Computed values

Compound & Space group & Functional & Result & observed \\
\hline
rhombohedral lutetium cadmium tantalum oxide (LuCd$_2$TaO$_6$) & R$\bar{3}$ & r2SCANh & calculated energy band gap 3.97 eV & - \\
Mn2BeB2 & I41/amd & r²SCAN & theoretical density 5.60 g/cc; E$_{hull}$ (compound itself excluded from the hull) 67 meV per atom; cohesive energy E$_c$ 4.86 eV atom⁻¹; DOS at E$_F$ 0.28 per eV per atom & - \\
orthorhombic barium beryllium fluoride (BaBeF$_4$) & Pnma & r²SCAN & atomic volume 13.7 Å³/atom & volume 13.59 Å³/atom (diffraction) \\
tetragonal Lu$_2$MnPt$_2$ intermetallic & P4/mbm & r²SCAN & atomic volume 20.2 Å³/atom & - \\